{"formula": "Cd3BeS3Te", "sg": "P3m1, no. 156", "xc": "DFT (r2SCAN)", "lowest q = 0 optical phonon frequency ν_opt (minus sign if imaginary) [1/cm]": 19.36}
{"formula": "Ti6In2O", "sg": "P-3m1, no. 164", "xc": "PBEsol+DMFT", "theoretical E_gap [eV]": 0.0}
{"formula": "L12 TiPt3", "sg": "Pm-3m, no. 221", "case": "P = 4 GPa", "xc": "HISS+SOC", "N(E) within ~0.2 eV of E_F [states/eV per atom]": 0.194, "mean Fermi velocity ⟨v_F⟩ [10⁵ m/s]": 3.597}
{"formula": "diamond-cubic Ge", "sg": "Fd-3m", "xc": "DFT (r2SCAN)", "remark": "without LO-TO splitting", "highest-frequency Γ mode without LO–TO splitting [1/cm]": 296, "experimental value": "highest zone-centre phonon 300.6 cm⁻¹ (diamond, Raman)"}
{"formula": "Ca2Zn3S4Se", "sg": "I-4m2", "xc": "hybrid DFT (HSE06)", "theoretical smallest valence-to-conduction band gap at the same k-point [eV]": 3.145, "harmonic mean of the directional hole effective masses [m_e]": 1.359}
{"formula": "A15 chromium metal", "xc": "SevenNet-0 (machine-learned potential)", "mean atomic volume [Å3/atom]": 12, "experimental value": "Cr (Im-3m): volume 11.99 Å³/atom (diffraction)"}
{"formula": "Ca3HfZr2Bi6", "sg": "C2/m, no. 12", "xc": "hybrid DFT (HSE06)", "mean atomic volume [Å3/atom]": 30}
{"formula": "W2Ni6Mg3Zn", "sg": "I4mm", "xc": "MS-B86bl", "mean atomic volume [Å3/atom]": 13}
{"formula": "InGa4NAs4", "sg": "R3m", "xc": "GFN1-xTB (tight binding)", "lowest q = 0 optical phonon frequency ν_opt (minus sign if imaginary) [1/cm]": 27.43}
{"formula": "SrPtO3", "sg": "P6322, no. 182", "xc": "SevenNet-0 (machine-learned potential)", "modulus of rigidity (Hill average) [GPa]": 29.31, "Hill-averaged Young's modulus [GPa]": 78.86, "C11 [GPa]": 108.3, "C12 [GPa]": 68.41, "C13 [GPa]": 60.06, "C33 [GPa]": 186.4}
{"formula": "Al2S2Se", "sg": "I41md, no. 109", "xc": "r²SCAN+D4", "low-frequency dielectric constant": 7}
{"formula": "Pd4Se3S5", "sg": "P3m1, no. 156", "xc": "HSE06+D3(BJ)", "N(E) within ~0.4 eV of E_F [states/eV per atom]": 0.245, "modulus of rigidity (Hill average) [GPa]": 46.57, "Hill-averaged Young's modulus [GPa]": 117.5, "highest Gamma-point phonon wavenumber of the calculated cell [1/cm]": 347.2, "mixing enthalpy with respect to P-3m1 PdSe2 and P-3m1 PdS2 [meV per atom]": 3.617, "ν (Hill average)": 0.261}
{"formula": "CsNaCdSnS4", "sg": "I-4, no. 82", "xc": "DFT (r2SCAN)", "harmonic mean of the directional hole effective masses [m_e]": 1.119}
{"formula": "Cs3RbLi2P2", "sg": "Pm, no. 6", "case": "uniaxial strain ε = +3% along [100]", "xc": "DFT (r2SCAN)", "low-frequency dielectric constant": 14}
{"formula": "PtZrSe3Te", "sg": "P3m1", "xc": "r²SCAN+rVV10", "mean atomic volume [Å3/atom]": 25}
{"formula": "Cr2Ta2C3", "sg": "C2/m, no. 12", "xc": "DFT (r2SCAN)", "mean atomic volume [Å3/atom]": 11}
{"formula": "KSrZr2O6", "sg": "P4/mmm, no. 123", "xc": "DFT (PBEsol)", "crystallographic density D_x [g/cm^3]": 4.715, "average nearest-neighbor distance [Å]": 2.240, "cell parameter a [Å]": 5.870, "unit-cell edge length c [Å]": 4.142, "mean Zr-site bond distance (CN = 6) [Å]": 2.075}
{"formula": "HgZn3S3Te", "sg": "R3m", "case": "+1.6% uniaxial strain along [1-100]", "xc": "DFT (PBEsol)", "remark": "without LO-TO splitting", "highest-frequency Γ mode without LO–TO splitting [1/cm]": 320}
{"formula": "La6AsP3Se2", "sg": "C2, no. 5", "case": "+1.6% (100) biaxial strain", "xc": "r²SCAN+SOC", "N(E) within ~0.4 eV of E_F [states/eV per atom]": 0.342, "E_strain [meV per atom]": 5.369, "average of the two in-plane principal stresses (tension taken as positive) [GPa]": 1.873}
{"formula": "MnRu2Sn", "sg": "Fm-3m", "xc": "SevenNet-0 (machine-learned potential)", "remark": "not the ground state; without LO-TO splitting", "highest-frequency Γ mode without LO–TO splitting [1/cm]": 192}
{"formula": "InB3N4", "sg": "P-43m, no. 215", "xc": "DFT (r2SCAN)", "conduction-band effective mass [m_e]": 0.82}
{"formula": "Li3VS2Se2", "sg": "Cmm2", "xc": "DFT (LDA)", "remark": "doubtful", "harmonic mean of the directional hole effective masses [m_e]": 1.577}
{"formula": "WMo2AlN4", "sg": "P3m1", "xc": "DFT (PBEsol)", "N(E) within ~0.2 eV of E_F [states/eV per atom]": 0.599}
{"formula": "Si5C", "sg": "I-4m2, no. 119", "case": "P = 2.5 GPa", "xc": "DFT (PBEsol)", "mean atomic volume [Å3/atom]": 16}